Simulation summary

At the PBEsol level, Zn3HgMgSe5 (space group R3m, no. 160) shows a wavenumber of the lowest-lying optical phonon at the Brillouin zone centre (negative if imaginary) of 23.55 cm⁻¹, a mean phonon thermal conductivity κph at a temperature of 300 K of 2.432 W/(m·K), a phonon thermal conductivity perpendicular to the c-axis at 300 K of 3.255 W/(m·K) and an average κL at 300 K (isotopically pure) of 2.507 W/(m·K). According to MACE-MPA-0 (machine-learned potential), NiNbHfSi3 (space group Amm2, no. 38) has a ΔEf of -0.5 eV/atom. In experiments on Zn5Sr (Pnma), the volume is 19.59 Å³/atom (diffraction). According to HSE06, Zn5Sr (space group F-43m, no. 216) has a mean atomic volume of 20 Å3/atom. According to PET-OMAD-S (machine-learned potential), ordered Ge0.125Si0.875 (space group Cmm2, no. 35) has a Debye temperature (elastic) of 444.6 K. At the r2SCAN level, Cu4ZrS4 (space group I-42m) shows a unit-cell parameter a of 5.545 angstrom, a cell parameter along the c axis of 10.74 angstrom, a density of 4.763 g/cc and an average nearest-neighbor distance ⟨dNN⟩ of 2.323 angstrom. According to r²SCANh, NaFeO3 (space group R-3) has a total magnetic moment per atom of 0.0 Bohr magnetons per atom. At the r²SCAN+rVV10 level, AlNiRhTi (space group F-43m, no. 216) shows a DOS near EF (about ±0.2 eV) of 0.811 states/eV per atom and an average Fermi velocity of 2.973 10⁵ m/s. At the r²SCAN-L level, Cd4Mg2S3Se3 (space group P3m1, no. 156) shows a mean atomic volume of 26 Å3/atom. According to rSCAN, Hg4Mg2Se5S (space group Cm, no. 8) (remark: doubtful: it includes the strain energy of another functional's geometry) has an alloy formation enthalpy from the Imm2 parent compounds MgHg2S3 and MgHg2Se3 of -2.947 meV atom⁻¹. At the PET-OMat-S (machine-learned potential) level, Ir3Mg (space group Imm2, no. 44) ((001) biaxial strain, ε = -1.5%) shows a total energy per atom referenced to zero strain of 10.21 meV atom⁻¹ and an average of the two in-plane principal stresses (tension taken as positive) of -7.591 GPa. According to LDA, In4SnTe7 (space group P-3m1, no. 164) has a mean atomic volume of 30 Å3/atom. According to DD-r²SCANH, Ga8AsN7 (space group P3m1) has a calculated band gap of 1.7 eV. At the LDA+SOC level, InCd2NaSe2S2 (space group Fmm2, no. 42) shows a calculated minimum direct energy gap of 0.918 eV. According to r2SCAN, Zn5S2SeTe2 (space group I-4m2, no. 119) (remark: without LO-TO splitting) has a maximum zone-center phonon frequency (no LO-TO splitting) of 298 cm⁻¹. According to HSE06, Sn2AgIrMg4 (space group P-6m2, no. 187) has a DOS near EF (about ±0.2 eV) of 0.195 states/eV per atom. According to PBEsol, TiFeO3 (space group R3c) has a total magnetic moment per atom of 0.0 Bohr magnetons per atom.